Computed values

According to vdW-DF3-opt2, Bi1 Cl6 Tl1 (No. 12) has a density ρ of 4.60 g/cm^3. According to DFT-PBE, a (110) slab of Au1 Ge1 Li2 (No. 216) has an electron work function of 4.00 eV. According to r²SCAN+U, PbNiO3 (R3c) has a magnetic moment per atom of 0.00 μ_B/atom. According to r²SCAN+rVV10, I1 Te3 (No. 166) has a layer exfoliation energy of 16.5 meV/Å². At the DFT (LDA) level, Ba1 La2 Mg1 O5 (No. 140) (compare: mixture) shows a V_LDA of 14.64 Å³/atom and a LDA-calculated formation enthalpy ΔHf at 0 K of -3.357 eV per atom. In experiments on ThOF2 (phase not stated), the density is 9.1 g/cm³. At the DFT-r2SCAN level, thorium oxide difluoride (No. 194) shows a density ρ of 9.14 g/cm^3, a formation energy ΔEcp relative to the most competing phases of -3 meV/atom and a cohesive energy (E_coh) of 6.98 eV per atom. Measurements on BiSbO4 (C2/c) find a volume of 12.86 Å³/atom (293 K, diffraction). According to r²SCAN+D4, kyawthuite (bismuth antimonate) (No. 15) has a volume of 12.9 Å³/atom. According to DFT-r2SCAN, Na2HgS2 (Ibam) has a magnetic moment per atom of 0.00 μ_B/atom. At the PBEsol level, Si: silicon with 2 Si removed, in charge state −1, structure 05fbbe shows an E_rel (start = 0) of -0.97 eV. At the DFT-r2SCAN level, YPt2Pb (P63/mmc) shows a density ρ of 13.53 g/cm^3, a formation energy ΔEcp relative to the most competing phases of 54 meV/atom, a cohesive energy (E_coh) of 5.44 eV per atom and a total DOS at the Fermi energy of 0.48 per eV per atom. In the lab, BaO (Fm-3m) shows a smallest direct gap of 3.98 eV (NaCl type, single crystal, 2 K, direct gap at X point). At the evGW0 from r²SCAN level, NaCl-type baria shows a minimum vertical QP gap in eigenvalue-only self-consistent GW with fixed W (evGW0) of 4.06 eV. At the r²SCAN+rVV10 level, Y2ZrSb2 (I4/mmm) shows a ΔHf of -1.12 eV per atom. According to DFT-r2SCAN, TcAlGe (C2/c) has a magnetic moment per atom of 0.00 μ_B/atom. According to DFT-r2SCAN, H1 La2 Pt6 (No. 225) (no spin) has a volume of 16.9 Å³/atom. According to r²SCAN+rVV10, O1 Se2 W1 (No. 67) has a ΔHf of -0.64 eV per atom. According to r²SCAN+rVV10, the (001) surface of CaHI (P4/nmm) has a specific surface energy of 0.12 J/m².